DFT results

PET-OMAD-S (machine-learned potential) run on ordered Al0.75Ga0.25As [P-43m] finished: incompressibility = 66 GPa
DFT-PBE run on HfTiN [Cmmm] finished: incompressibility = 198 GPa
PET-OMat-S+D3(BJ) (machine-learned potential) run on Sc3YAl2N6 [C2] finished: incompressibility = 173 GPa
MACE-MPA-0+D3(BJ) (machine-learned potential) run on Al7InGa2P10 [Pm] finished: incompressibility = 94 GPa
PET-OMAD-S+D3(BJ) (machine-learned potential) run on Bi3SbS6 [Cm] finished: incompressibility = 44 GPa
MACE-MPA-0+D3(BJ) (machine-learned potential) run on Sb2SSeI2 [Pmc2_1] finished: incompressibility = 22 GPa
DFT (LDA) run on zinc-blende InP [F-43m] finished: incompressibility = 71 GPa [observed: bulk modulus = 71 GPa (from measured elastic constants)]
MACE-MPA-0 (machine-learned potential) run on Ti2HfCN2 [P-3m1] finished: incompressibility = 260 GPa
rigid-ion Morse (force field) run on Mg3ZnSiGeO8 [P3m1] finished: incompressibility = 107 GPa
SevenNet-l3i5+D3(BJ) (machine-learned potential) run on Sc2Ge4TaNbO16 [C2] finished: incompressibility = 211 GPa
PBE+D3(BJ) run on WMoS2Se2 [Pm] finished: incompressibility = 59 GPa
SevenNet-0 (machine-learned potential) run on ZrTiInN [P-6m2] finished: incompressibility = 141 GPa
MACE-MPA-0 (machine-learned potential) run on Rb2Pb2Sn2O7 [P-3] finished: incompressibility = 30 GPa
PET-OMat-S (machine-learned potential) run on Ce2NAs [R-3m] finished: incompressibility = 97 GPa
PET-OMat-S (machine-learned potential) run on Ta2WMo3C3N3 [P31m] finished: incompressibility = 330 GPa
PET-OMat-S (machine-learned potential) run on FePtSi2 [P2_1] finished: incompressibility = 197 GPa
Stillinger-Weber (force field) run on HgZn2Se3 [Imm2] finished: incompressibility = 60 GPa
DFT-PBEsol run on HfZr2N3 [P-3m1] finished: incompressibility = 276 GPa
SevenNet-l3i5 (machine-learned potential) run on Ta2BP [R-3m] finished: incompressibility = 193 GPa
GFN1-xTB (tight binding) run on Al8As7P [P3m1] finished: incompressibility = 67 GPa
AM05 run on K4HgAsP [R3m] finished: incompressibility = 18 GPa
PET-OMat-S (machine-learned potential) run on Ga3Al2PAs4 [Cm] finished: incompressibility = 65 GPa
DFT-PBEsol run on Li2CdCl4 [Fd-3m] finished: incompressibility = 34 GPa
PET-OMAD-S (machine-learned potential) run on Hf6W6BiSb3 [R3] finished: incompressibility = 172 GPa